Simulation summary

| Formula | Symmetry | Case | experiment | Method | Remark | Result |
|---|---|---|---|---|---|---|
| strontium vanadium oxide SrV2O5 | Pmmn | point defect Cr_V, site fraction 1/8 | - | r²SCAN | - | substitutional energy 1.96 eV |
| nickel vanadium selenide NiV2Se6 | C2/m | point defect As_Se (site 2 of 3), site fraction 1/18 | - | r2SCAN+D3(BJ) | - | unit-cell parameter a 12.34 Å; cell length b 3.193 Å; cell parameter along the c axis 10.02 Å; average distance from the dopant site to its 3 nearest neighbors 2.444 Å; change in average atomic volume -0.851 % |
| Pt2Hf2S3Se5 | Cm | - | - | HSE06+D3 | - | mean atomic volume 22.3 Å³/atom |
| Ga6P5Sb | Cm | - | - | PBEsol | - | aggregate compressional wave velocity V_P 5.471 km/s; transverse elastic wave velocity in the polycrystal 3.229 km/s; θ_D^el 383.5 K |
| Zr4RhGa | I422 | (100) surface, 9.9 Å film | - | HSE12 | - | calculated energy band gap 0.00 eV |
| La4PtPd3 | Pmm2 | - | - | PET-OMat-S (machine-learned potential) | - | isotropic shear modulus μ (Hill approximation) 13.92 GPa; Young's modulus (Voigt–Reuss–Hill average) 39.05 GPa; isotropic Poisson ratio (VRH) 0.402; aggregate compressional wave velocity V_P 3.145 km/s; transverse elastic wave velocity in the polycrystal 1.271 km/s; θ_D^el 145.1 K |
| cesium rubidium strontium chloride CsRbSr2Cl6 | Cmmm | - | - | HSE06 | - | compression modulus 21 GPa |
| La2Cu2Ga | P4/mbm | In substituting for Ga, 1 in 6 | - | r²SCAN | - | unit-cell parameter a 7.646 Å; cell parameter along the c axis 3.959 Å; average distance from the dopant site to its 12 nearest neighbors 3.345 Å; change in average atomic volume 0.961 % |
| Ag3CuCo2Sn2 intermetallic | R-3m | point defect Pt_Cu, site fraction 1/4 | - | BEEF-vdW | doubtful | net spin magnetic moment per cell 4.479 μB |
| alpha-Si3N4 | P31c | Re substituting for Si (site 1 of 2), 1 in 12 | undoped Si3N4 (P31c): optical gap 5.6 eV (powder, diffuse reflectance edge) | B3PW91 | - | calculated max. energy gap near E_F 2.015 eV; calculated gap between the highest occupied and lowest unoccupied levels 2.015 eV; net spin magnetic moment per cell 1 μB; maximum local spin moment 0.812 μB |
| CaBa3Ge2O8 | P-3m1 | point defect Cl_O (2-fold site), site fraction 1/16 | - | DD-r2SCANH | - | calculated gap between the highest occupied and lowest unoccupied levels 3.110 eV; net spin magnetic moment per cell 1 μB; maximum local spin moment 0.313 μB |
| MoW2Ge2Si4 | I4mm | - | - | r²SCAN | - | unit-cell parameter a 3.246 Å; cell parameter along the c axis 23.81 Å |
| Ge3Te4 | R-3m | point defect Co_Ge (site 1 of 2), site fraction 1/12 | - | rVV10 | doubtful | substitutional energy -0.44 eV |
| CrPd4Au4 | I4/mmm | - | - | PBEsol | not the ground state | mean atomic volume 15.5 Å³/atom |
| LaAuAl | Imm2 | - | - | r²SCAN | - | formation energy per atom -0.82 eV atom⁻¹ |
| strontium calcium oxide Sr5CaO6 | C2/m | (010) slab, 5.4 Å slab | - | vdW-DF3-opt2 | doubtful: it includes the strain energy of another functional's geometry | E_surf 1.46 J/m^2 |